Calculated properties

We ran PBEsol+D3 on AlAs and found that its hole mass (harmonic mean over directions) is 0.227 m_e.
We ran PBEsol+D3 on CaMg2Sb2 (space group P-3m1) (at 3 GPa) and found that its hole mass (harmonic mean over directions) is 0.213 m_e.
We ran LDA (VWN) on wurtzite BeTe (space group P63mc) and found that its hole mass (harmonic mean over directions) is 0.349 m_e.
We ran r2SCAN on K2PdBr4 (space group P4/mmm) (+2% uniaxial strain along [001]) (remark: doubtful) and found that its hole mass (harmonic mean over directions) is 3.700 m_e.
We ran r2SCAN+rVV10 on calcite CaCO3 (space group #167) and found that its hole mass (harmonic mean over directions) is 2.615 m_e.
When LuNbO4 (space group #141) is calculated with LDA, the hole mass (harmonic mean over directions) is 1.421 m_e.
We ran vdW-DF-cx on rock salt MgS (space group #225) and found that its hole mass (harmonic mean over directions) is 0.492 m_e.
We ran PBE on δ-HAlO2 (space group #31) and found that its hole mass (harmonic mean over directions) is 0.909 m_e.
When CdTe ((001) biaxial strain, ε = -2.4%) is calculated with WC, the hole mass (harmonic mean over directions) is 0.128 m_e. Experimentally, unstrained CdTe (F-43m) has a hole mass of 0.72 mₑ (of the heavy hole).
We ran LDA on CuAu-ordered In0.5Ga0.5P and found that its hole mass (harmonic mean over directions) is 0.162 m_e and its energy of mixing from InP and GaP in the F-43m structure is 24.43 meV/atom.
When rock salt CaTe (space group #225) (pressure: 0.5 GPa) is calculated with r2SCAN, the hole mass (harmonic mean over directions) is 0.351 m_e.
When K2PdF4 (space group #123) is calculated with rev-vdW-DF2 (remark: doubtful), the hole mass (harmonic mean over directions) is 1.519 m_e.